Computed values

Task: estimate the GGA-PBEsol result for a neutral Sb vacancy (site 2 of 2) in Ga3PSb2 (R3) (24-atom cell, from the pure elements) (remark: doubtful).
Answer: E_f 1.8 eV

Q: What does HSE give for Al substituting for Ge in Ni2ZrGe2 (I4/mmm) (1 in 10)?
A: The density of states within about 0.4 eV of the Fermi energy is 0.418 states/eV per atom.

Task: estimate the r²SCAN result for orthorhombic RuZr (Cmcm).
Answer: average volume per atom 18 Å³/atom
When RuZr (Pm-3m) is measured, the volume is 17.16 Å³/atom (diffraction).

Task: estimate the r²SCAN result for a Mn atom occupying a Sn lattice site in cubic Sn₆SiO₈ (F4̄3m) (doped with 16.7% manganese).
Answer: calculated largest energy gap near the Fermi level 1.066 eV and calculated HOMO-LUMO energy gap ΔEHL 1.066 eV